1. monoclinic Pb4 Se1 Te3 [C2/m]: r2SCAN ρ_calc 8.011 g/cm^3, nearest-neighbor distance averaged over all atoms 3.177 Å, lattice constant a 15.11 Å, lattice parameter b 4.558 Å, c 7.886 Å, lattice angle β of the conventional cell 99.97 deg
2. tetragonal Ca1 Ge2 Mn2 [I4/mmm]: PBE ρ_calc 5.591 g/cm^3, nearest-neighbor distance averaged over all atoms 2.573 Å, lattice constant a 3.995 Å, c 10.99 Å, mean Mn-site bond distance (CN = 4) 2.433 Å; vs expt.: a = 4.153, c = 10.864 Å (270 K, neutron powder diffraction)
3. orthorhombic Cd1 F8 Mg3 [Pmmm]: PBEsol ρ_calc 3.849 g/cm^3, nearest-neighbor distance averaged over all atoms 2.011 Å, lattice constant a 3.149 Å, lattice parameter b 6.785 Å, c 6.810 Å, mean Cd-site bond distance (CN = 6) 2.177 Å
4. orthorhombic Fe1 Ni3 [Pmmn]: PBEsol ρ_calc 9.105 g/cm^3, nearest-neighbor distance averaged over all atoms 2.450 Å, lattice constant a 3.994 Å, lattice parameter b 4.943 Å, c 4.284 Å, shortest Ni–X distance (X any atom) 2.447 Å
5. trigonal Se3 Te1 W1 Zr1 [P3m1]: rev-vdW-DF2 ρ_calc 7.400 g/cm^3, nearest-neighbor distance averaged over all atoms 2.660 Å, lattice constant a 3.550 Å, c 13.15 Å, mean Zr-site bond distance (CN = 6) 2.682 Å
6. triclinic C8 Si1 Sn1 [P1], P1 ordering, 60% unlike pairs: PBEsol ρ_calc 4.927 g/cm^3, nearest-neighbor distance averaged over all atoms 1.640 Å, lattice constant a 4.841 Å, lattice parameter b 5.578 Å, c 6.632 Å
7. tetragonal Co1 Ni3 Pt4 [P4mm]: PBEsol ρ_calc 16.36 g/cm^3, nearest-neighbor distance averaged over all atoms 2.558 Å, lattice constant a 3.746 Å, c 7.345 Å, mean Co-site bond distance (CN = 12) 2.627 Å
8. orthorhombic Hg2 Pb1 Te4 Zn1 [Pmm2]: PBEsol ρ_calc 6.964 g/cm^3, nearest-neighbor distance averaged over all atoms 2.762 Å, lattice constant a 4.537 Å, lattice parameter b 9.741 Å, c 6.389 Å, mean Pb-site bond distance (CN = 4) 3.103 Å
9. SrZn2Sb2 [P-3m1]: PBEsol ρ_calc 5.814 g/cm^3, nearest-neighbor distance averaged over all atoms 2.807 Å, lattice constant a 4.475 Å, c 7.607 Å, mean Sb-site bond distance (CN = 4) 2.706 Å; vs expt.: a = 4.503, c = 7.721 Å (polycrystal)
10. rhombohedral S4 Se1 Zn5 [R3m]: PBEsol ρ_calc 4.463 g/cm^3, nearest-neighbor distance averaged over all atoms 2.330 Å, lattice constant a 3.830 Å, c 46.94 Å, mean Zn-site bond distance (CN = 4) 2.346 Å
11. BiSbTe3 [Cm]: PBE+D3(BJ) ρ_calc 7.462 g/cm^3, nearest-neighbor distance averaged over all atoms 2.943 Å, lattice constant a 15.37 Å, lattice parameter b 4.278 Å, c 9.684 Å, lattice angle β of the conventional cell 94.12 deg
12. zincblende SiGe: PBE ρ_calc 3.809 g/cm^3, nearest-neighbor distance averaged over all atoms 2.425 Å, lattice constant a 5.600 Å, mean Si-site bond distance (CN = 4) 2.425 Å